DFT results

Pt₄Ca₃Si₂ (C2/m, #12) | DFT-r2SCAN | enthalpy of formation: -1.02 eV per atom
Zn₆Rh₃Ta₂Hf (Cmm2, #35) | TM (remark: doubtful: it includes the strain energy of another functional's geometry) | enthalpy of formation: -0.31 eV per atom
NiPd₃SiGe₃ (Pm, #6) | DFT-PBEsol | enthalpy of formation: -0.49 eV per atom
PbSn5Te6 (C2/m) | PET-OMat-S (machine-learned potential) | enthalpy of formation: -0.31 eV per atom
Ga2SiS (I-42d) | PBEsol+D3(BJ) (remark: doubtful: it includes the strain energy of another functional's geometry) | enthalpy of formation: -0.28 eV per atom
NaK₂H₃Cl₆ (C2/m, #12) | rSCAN (remark: doubtful: it includes the strain energy of another functional's geometry) | enthalpy of formation: -1.36 eV per atom
Ta2Mo3S10 (Cm) | MACE-MPA-0 (machine-learned potential) (remark: doubtful: it includes the strain energy of another functional's geometry) | enthalpy of formation: -0.93 eV per atom
K4AgCl5 (I4) | PET-MAD-S 1.6 (machine-learned potential) | enthalpy of formation: -1.92 eV per atom
CuLi₄NBr₂ (Immm, #71) | WC (remark: doubtful: it includes the strain energy of another functional's geometry) | enthalpy of formation: -1.06 eV per atom
Ti2MoGe2Si4 (C222) | mBEEF (remark: doubtful: it includes the strain energy of another functional's geometry) | enthalpy of formation: -0.39 eV per atom
ZnBi2O4 (C2/m) | r2SCAN+rVV10 | enthalpy of formation: -1.38 eV per atom
Ti2ZnGe3 (Amm2) | AM05 (remark: doubtful: it includes the strain energy of another functional's geometry) | enthalpy of formation: -0.47 eV per atom
Fe₂CeP₂ (I4/mmm, #139) | MACE-MPA-0 (machine-learned potential) | enthalpy of formation: -1.01 eV per atom
Ag₃ScY₂S₆ (P31m, #157) | DFT-HSE06 | enthalpy of formation: -1.51 eV per atom
Cu₇Ag (P4/mmm, #123) | DFT-r2SCAN | enthalpy of formation: 0.05 eV per atom
Zn₃Mg₃S₄Se₂ (P3m1, #156) | DFT-r2SCAN | enthalpy of formation: -1.25 eV per atom
Rh2CoAl3 (P4/mmm) | DFT-r2SCAN | enthalpy of formation: -0.96 eV per atom
Al₃Zr₅ (I4/mcm, #140) | DFT-HSE06 (remark: doubtful: it includes the strain energy of another functional's geometry) | enthalpy of formation: -0.41 eV per atom [experiment: formation enthalpy = -384 kJ/mol, or -0.4975 eV/atom (Knudsen effusion)]
WMoCuYO₈ (P1, #1) | DFT-PBEsol | enthalpy of formation: -2.24 eV per atom
TaTi₂HfN₄ (P3m1, #156) | r2SCAN+D3(BJ) | enthalpy of formation: -1.75 eV per atom
Sb₂S₂Te (R3̄m, #166) | r2SCAN+D4 | enthalpy of formation: -0.18 eV per atom
AlZn₅Y₆ (Cmmm, #65) | DFT-PBEsol | enthalpy of formation: -0.37 eV per atom
Cu₄PtRh (P4/mmm, #123) | PET-OMat-S (machine-learned potential) | enthalpy of formation: -0.02 eV per atom
La₄HF₃Cl₈ (Imm2, #44) | DFT-r2SCAN (remark: doubtful: it includes the strain energy of another functional's geometry) | enthalpy of formation: -3.03 eV per atom